According to GGA-PBEsol, TiS2 [Pa-3] has an atomic volume of 17.4 Å³ per atom. Experimentally, TiS2 (C2/m) has a volume of 39.12 Å³/atom (diffraction).

At the r²SCAN level, orthorhombic Ag-Cu-Au-Sn compound AgCuAu₂Sn₂ [Cmcm, No. 63] (+1.2% biaxial strain in the (001) plane) shows an atomic volume of 19.4 Å³ per atom.

According to r²SCAN, trigonal lead tin niobium oxide (Pb₂SnNb₃O₉) [P3̄m1, No. 164] has an atomic volume of 13.3 Å³ per atom.

At the PET-OMAD-S (machine-learned potential) level, Cu [Fm-3m] (at 6 GPa) shows an atomic volume of 10.9 Å³ per atom. Experimentally, Cu (Fm-3m) at ambient pressure has a volume of 11.81 Å³/atom (diffraction).

According to GGA-PBEsol, cubic trihafnium tetranitride [I4̄3d, No. 220] has an atomic volume of 15.1 Å³ per atom.

At the GGA-PBEsol level, NbCoCu [Imma] shows an atomic volume of 12.7 Å³ per atom.

At the PET-OMAD-S (machine-learned potential) level, SiPb [P63mc] (at 2 GPa) shows an atomic volume of 28.3 Å³ per atom.

According to SCAN, Hg2SeTe [P3m1] has an atomic volume of 31.7 Å³ per atom.